Experimentally, PbSnO3 (phase not stated) at ambient pressure has a density of 8.1 g/cm³. Experimentally, PbSnO3 (Fd-3m) at ambient pressure has a = 10.719 Å (diffraction). We ran r²SCAN on defect pyrochlore lead metastannate (at 6 GPa) and found that its lattice parameter along the a axis is 10.48 Å, its density ρ is 8.627 g/cm³, its mean NN distance is 2.143 Å and its min. NN distance for Pb is 2.563 Å.
In the lab, C20H8N2S4 (P21/c) shows a = 25.72, c = 17.064 Å (single crystal, 173.1 K, single-crystal X-ray diffraction, on the paper's own axes). We ran HSE06+D3 on monoclinic C₂₀H₈N₂S₄ [No. 14] (at 2 GPa) and found that its lattice parameter along the a axis is 10.79 Å, its lattice parameter b is 4.953 Å, its lattice parameter c is 17.06 Å, its density ρ is 1.851 g/cm³, its mean NN distance is 1.269 Å and its shortest bond length from H to its first coordination sphere is 1.077 Å.
When orthorhombic ordered Mg₀.₅Zn₀.₅S [No. 26] is calculated with HSE, the lattice parameter along the a axis is 3.921 Å, the lattice parameter b is 6.808 Å, the lattice parameter c is 6.376 Å, the density ρ is 3.001 g/cm³, the mean NN distance is 2.373 Å and the shortest bond length from S to its first coordination sphere is 2.347 Å.
When monoclinic Ca1 Ga4 O7 [No. 15] (ε_[100] = +2.4%, uniaxial) is calculated with r²SCAN, the lattice parameter along the a axis is 13.47 Å, the lattice parameter b is 9.072 Å, the lattice parameter c is 5.621 Å, the density ρ is 4.331 g/cm³, the mean NN distance is 1.874 Å and the shortest bond length from Ca to its first coordination sphere is 2.326 Å.
When monoclinic ordered Cs₀.₇₅Rb₀.₂₅O₂ [No. 5] is calculated with GGA-PBEsol, the lattice parameter along the a axis is 15.02 Å, the lattice parameter b is 4.762 Å, the lattice parameter c is 7.109 Å, the density ρ is 4.060 g/cm³, the mean NN distance is 1.834 Å and the cell angle beta (conventional cell) is 99.87 degrees.
In the lab, unstrained TiSe2 (hexagonal, P-3m1) shows a density of 5.26 g/cm³. We ran r²SCAN+D3(BJ) on TiSe2 [R-3m] (+2.4% biaxial strain in the (0001) plane) and found that its lattice parameter along the a axis is 3.620 Å, its lattice parameter c is 18.44 Å, its density ρ is 4.899 g/cm³, its mean NN distance is 2.566 Å, its shortest bond length from Se to its first coordination sphere is 2.566 Å and its maximum first-shell bond length around selenium is 2.566 Å.
We ran HSE on orthorhombic ordered CdS₀.₆Te₀.₄ [No. 44] and found that its lattice parameter along the a axis is 4.348 Å, its lattice parameter b is 21.89 Å, its lattice parameter c is 6.107 Å, its density ρ is 5.220 g/cm³, its mean NN distance is 2.606 Å and its shortest bond length from Cd to its first coordination sphere is 2.542 Å.
We ran r²SCAN on rhombohedral Mo3 Ti1 [No. 166] and found that its lattice parameter along the a axis is 8.819 Å, its lattice parameter c is 2.791 Å, its density ρ is 8.895 g/cm³, its mean NN distance is 2.711 Å, its shortest bond length from Mo to its first coordination sphere is 2.711 Å and its maximum first-shell bond length around molybdenum is 2.791 Å.